LaBi3 (space group Pm-3m)
functional: PET-OMAD-S (machine-learned potential)
G_H: 9.95 GPa
VRH-averaged elastic modulus E: 28.04 GPa
c11: 56.96 GPa
c12: 47.88 GPa
c44: 16.72 GPa
Poisson's ratio (Hill): 0.408

w-boron nitride
functional: GFN1-xTB (tight binding)
G_H: 361.2 GPa
VRH-averaged elastic modulus E: 827.1 GPa
c11: 905.1 GPa
c12: 169.1 GPa
c13: 76.54 GPa
c33: 1041 GPa
experiment: BN (hexagonal, P63/mmc): Young's modulus 84 GPa (ceramic); BN (zincblende, F-43m): shear modulus 399 GPa (single crystal, Brillouin scattering)

PbSe₄Sn₃ (space group #221)
functional: PET-OMAD-S (machine-learned potential)
G_H: 21.84 GPa
VRH-averaged elastic modulus E: 56.97 GPa
highest Γ-point phonon frequency of the simulation cell: 101.3 cm⁻¹
mixing energy relative to PbSe and SnSe in the Fm3̄m structure: 3.383 meV/atom
Poisson's ratio (Hill): 0.304
isotropic aggregate V_P: 3.380 km s⁻¹

FI₃Na₄ (space group #221)
functional: PBEsol
G_H: 10.09 GPa
VRH-averaged elastic modulus E: 25.63 GPa
highest Γ-point phonon frequency of the simulation cell: 174.9 cm⁻¹
Poisson's ratio (Hill): 0.270
isotropic aggregate V_P: 3.042 km s⁻¹
transverse wave speed c_T in a polycrystalline solid: 1.709 km s⁻¹

ordered Ta₀.₇₅Nb₀.₂₅P (space group #5)
functional: PBEsol
G_H: 125.4 GPa
VRH-averaged elastic modulus E: 315.2 GPa
highest Γ-point phonon frequency of the simulation cell: 419.5 cm⁻¹
mixing energy relative to NbP and TaP in the I41md structure: -1.203 meV/atom
Poisson's ratio (Hill): 0.257
isotropic aggregate V_P: 6.134 km s⁻¹

AlAs₃In₂ (space group #119)
functional: PBEsol
G_H: 30.27 GPa
VRH-averaged elastic modulus E: 77.92 GPa
c11: 108.5 GPa
c12: 27.79 GPa
c13: 47.55 GPa

half-Heusler MgNiSb
functional: PET-OMAD-S (machine-learned potential)
G_H: 47.51 GPa
VRH-averaged elastic modulus E: 120.8 GPa
c11: 153.2 GPa
c12: 55.81 GPa
c44: 46.74 GPa
Poisson's ratio (Hill): 0.272

Al₂CuNi (space group #225)
functional: PET-OMAD-S (machine-learned potential)
G_H: 46.32 GPa
VRH-averaged elastic modulus E: 125.2 GPa
c11: 158.5 GPa
c12: 131.3 GPa
c44: 98.47 GPa
Poisson's ratio (Hill): 0.351

PdRuSi₂ (space group #123)
functional: PET-OMat-S (machine-learned potential)
G_H: 39.21 GPa
VRH-averaged elastic modulus E: 109.9 GPa
c11: 295.0 GPa
c12: 118.0 GPa
c13: 157.4 GPa
c33: 221.9 GPa

TiW₂ (space group #139)
functional: PET-OMat-S (machine-learned potential)
G_H: 57.96 GPa
VRH-averaged elastic modulus E: 158.9 GPa
c11: 309.9 GPa
c12: 157.2 GPa
c13: 159.1 GPa
c33: 281.6 GPa

ZrMoN2 (space group P-6m2)
functional: MACE-MPA-0 (machine-learned potential)
remark: doubtful: it relaxed to a cell whose proportions differ from the given one's by over 8%
G_H: 88.76 GPa
VRH-averaged elastic modulus E: 235.0 GPa
c11: 383.0 GPa
c12: 214.5 GPa
c13: 170.5 GPa
c33: 228.3 GPa

PbCN₂ (lead carbodiimide) (space group #166)
functional: PBEsol
G_H: 18.66 GPa
VRH-averaged elastic modulus E: 51.03 GPa
c11: 78.55 GPa
c12: 41.61 GPa
c13: 56.47 GPa

rutile germanium(IV) oxide, +0.5% (001) biaxial strain
functional: PBEsol
G_H: 131.4 GPa
VRH-averaged elastic modulus E: 328.7 GPa
c11: 280.0 GPa
c12: 156.4 GPa
c13: 160.8 GPa
experiment: unstrained GeO2 (P42/mnm): C11 337.2 GPa (single crystal, ultrasonics); unstrained GeO2 (rutile structure, P42/mnm): C12 188.2 GPa (298 K), C13 187.4 GPa (298 K); unstrained GeO2 (tetragonal, P42/mnm): shear modulus 150 GPa, Young's modulus 378 GPa (isotropic average)

Re₃Ta₂ (space group #166)
functional: PET-OMat-S (machine-learned potential)
G_H: 129.9 GPa
VRH-averaged elastic modulus E: 337.5 GPa
c11: 455.4 GPa
c12: 201.8 GPa
c13: 191.0 GPa
c33: 443.6 GPa

Br₃HK₄ (space group #221)
functional: PBE
G_H: 7.63 GPa
VRH-averaged elastic modulus E: 19.31 GPa
highest Γ-point phonon frequency of the simulation cell: 280.2 cm⁻¹
Poisson's ratio (Hill): 0.266
isotropic aggregate V_P: 3.216 km s⁻¹
transverse wave speed c_T in a polycrystalline solid: 1.815 km s⁻¹

wurtzite indium mononitride (space group #186), external pressure of 6 GPa
functional: PBEsol
G_H: 51.21 GPa
VRH-averaged elastic modulus E: 139.0 GPa
c11: 237.2 GPa
c12: 136.3 GPa
c13: 116.8 GPa
c33: 244.8 GPa
experiment: InN (P63mc): C11 225 GPa (film, grazing-incidence inelastic x-ray scattering), C13 108 GPa (film, grazing-incidence inelastic x-ray scattering), C33 265 GPa (film, grazing-incidence inelastic x-ray scattering); InN (wurtzite, P63mc) at ambient pressure: C12 104 GPa (300 K)